Computed values

With DFT-r2SCAN, we obtain for TiWO₅ (Pmc2₁) a theoretical width of the largest electronic gap close to E_F of 2.517 eV and a theoretical gap between the highest occupied and lowest unoccupied levels of 2.517 eV.
With PBE+U, we obtain for Rb₂NaFeF₆ (Fm-3m) a theoretical width of the largest electronic gap close to E_F of 3.394 eV and a theoretical gap between the highest occupied and lowest unoccupied levels of 3.394 eV.
With PBEsol0, we obtain for SnGe3Si2N8 (Pm) a theoretical width of the largest electronic gap close to E_F of 4.592 eV and a theoretical gap between the highest occupied and lowest unoccupied levels of 4.592 eV.
Calculations on B_Ge in SnGeSiN₄ (P2₁/m) (16.7% B) with DFT-r2SCAN yield a theoretical width of the largest electronic gap close to E_F of 1.686 eV and a theoretical gap between the highest occupied and lowest unoccupied levels of 0.251 eV.
Calculations on Au_Zn in Cu₂ZnSiSe₄ (copper zinc silicon selenide) (I-4) (1 in 4) with DFT-r2SCAN yield a theoretical width of the largest electronic gap close to E_F of 0.939 eV and a theoretical gap between the highest occupied and lowest unoccupied levels of 0.000 eV. In experiments on undoped Cu2ZnSiSe4 (wurtz-stannite, Pmn21), the band gap is 2.2 eV (indirect, E parallel to c, extrapolated to 0 K).
With PBE0@PBE, we obtain for CdZn3S4 (P-43m) a theoretical width of the largest electronic gap close to E_F of 3.458 eV and a theoretical gap between the highest occupied and lowest unoccupied levels of 3.458 eV. Experiment gives Cd0.25Zn0.75S (alloy, P63mc) a band gap of 3.2 eV (film, optical absorption).
Calculations on neutral As_Ag in SrAgAs (P6₃/mmc) (24-atom cell) with DFT-HSE06 yield a theoretical width of the largest electronic gap close to E_F of 0.538 eV and a theoretical gap between the highest occupied and lowest unoccupied levels of 0.538 eV.
Calculations on C_N (site 2 of 4) in Sc₅AlN₆ (P2/m) (1 in 12) with mBJ yield a theoretical width of the largest electronic gap close to E_F of 0.716 eV and a theoretical gap between the highest occupied and lowest unoccupied levels of 0.000 eV.